Calculated properties

crystal	space group	case	method	result	experiment
CdZn5S2Se4	P1	-	DD-RSH-CAM	calculated widest gap near the Fermi level 2.886 eV; calculated gap between filled and empty levels 2.886 eV	-
LaAuGe	P-6m2, No. 187	-	r2SCAN+SOC	density of states within about 0.4 eV of the Fermi level 0.555 states/eV per atom	-
(010) Sc2CuGe2 surface	C2/m, No. 12	8.1-Å-thick slab	DFT-r2SCAN	mean distance to the nearest neighbour 2.546 Å; distance between the film's outermost nuclei 6.529 Å; shortest distance between two atoms 2.350 Å	-
(100) YInGaN3 surface	P2_1, No. 4	10.6-Å-thick slab	DFT-HSE06	calculated band gap 2.37 eV	-
L12 Ni3Al	-	-	optB88-vdW	density of states within about 0.4 eV of the Fermi level 0.924 states/eV per atom; largest spin moment on one atom 0.247 μB	ordered moment = 0.075 μB (cubic Cu3Au type (L1_2), for Ni, magnetisation)
ordered In0.5Ga0.5O	R-3m, No. 166	-	SevenNet-0 (machine-learned potential)	formation energy -1.38 eV/atom	-
YScO4	Cm	-	SevenNet-0 (machine-learned potential)	volume 12.1 Å³/atom	-
ordered LiCl0.75Br0.25	Pm-3m, No. 221	Hg_Li (next to 6 Cl), 1/16 substitution	DFT (LDA)	net spin moment of the cell 0.926 μB; largest spin moment on one atom 0.357 μB	-
(11-20) SrPtAs surface	P-6m2, No. 187	8.5-Å-thick slab	DFT-HSE06	work function 3.63 eV	-
MgY3Cu8	Cm, No. 8	Ag_Cu (site 3 of 4), 1/24 substitution	DFT-PBEsol	substitution energy 0.08 eV	-
MgLaYAg	P4mm	-	SevenNet-0 (machine-learned potential)	elastic constant C44 13.63 GPa; Poisson's ratio (Hill average) 0.388; longitudinal speed of sound in a polycrystal 3.222 km/s; transverse speed of sound in a polycrystal 1.377 km/s; elastic Debye temperature 153.2 K	-
zircon-type HfSiO4	-	Br_O, 1/24 substitution	DFT-r2SCAN	lattice constant a 6.640 Å; lattice constant c 6.053 Å; mean distance from the doped site to its nearest neighbour 2.439 Å; change in volume per atom 4.076 %	-